Simulation summary

tetragonal As2OTe2 (space group P4/nmm) by PBE+D3 -> computed band gap 0.0 eV
hexagonal Na3Sb by DFT (PBEsol) -> density 2.746 g/cm³, mean distance to the nearest neighbour 3.104 Å, lattice constant a 5.311 Å, lattice constant c 9.445 Å, mean distance from the Sb site to its 11 nearest neighbours 3.289 Å [experimental value: density 2.69 g/cm³ (Na3As type, X-ray density), a = 5.366 Å]
Pb2SeTe (space group P-4m2) by DFT (PBE) (remark: without LO-TO splitting) -> highest zone-center phonon frequency 118 cm⁻¹
rhombohedral Hf3N5Nb2 (space group R-3m), under 6 GPa pressure by PET-OMAD-S (machine-learned potential) -> volume 11 Å³ per atom
cubic ordered Hf0.5Zr0.5 (space group Pm-3m) by DFT (PBEsol) -> volume 22 Å³ per atom
Ta2HfN3 (space group P-6) by DFT-LDA -> formation energy -1.7 eV per atom
Sn6Si5C (space group P3m1) by r2SCAN meta-GGA -> density of states within about 0.4 eV of the Fermi level 0.231 states/eV per atom
tetragonal ordered PbHf0.5Zr0.5O3 (space group P4mm), +1.6% (110) biaxial strain by HSE06@PBE -> computed band gap 3.2 eV